monoclinic SnSiO₄ (P2, no. 3), uniaxial ε_[100] = +3%, ε⊥ = 0 | PBE+D3(BJ) | calculated band gap 2.1 eV
fluorite CdF2 (Fm-3m), +2.4% biaxial strain in the (111) plane, other dimensions held | DFT-PBE | static dielectric constant 11; vs observed: unstrained CdF2 (cubic fluorite, Fm-3m): static permittivity = 8 (radio-frequency impedance)
A15 Mo₃Si (Pm3̄n, no. 223), -2% equibiaxial strain in (110) | SCAN (remark: doubtful) | density of states within about 0.2 eV of the Fermi level 0.397 states/eV per atom
orthorhombic PbSi₃CGe₃ (Pmm2, no. 25), +2% equibiaxial strain in (100) | DFT-PBEsol | longest distance from C to its first shell of neighbours 2.039 Å | strain normal to the (100) plane -1.185 %